| formula | symmetry | measured | theory | result |
|---|---|---|---|---|
| CeIn₃ | Pm-3m, No. 221 | volume = 25.80 Å³/atom (diffraction) | vdW-DF3-opt2 | volume 25.4 Å³/atom |
| B2 ScPt | Pm-3m | a = 3.268 Å (CsCl type) | DFT (PBEsol) | a-axis lattice constant 3.259 Å |
| Si-wadeite (K₂O₉Si₄) | - | K2O9Si4 (phase not stated): formation enthalpy = -4315.8 kJ/mol (298 K) | rev-vdW-DF2 | heat of formation -2.75 eV per atom |
| Heusler AlHfPd₂ | - | - | r2SCAN meta-GGA | heat of formation -0.85 eV per atom |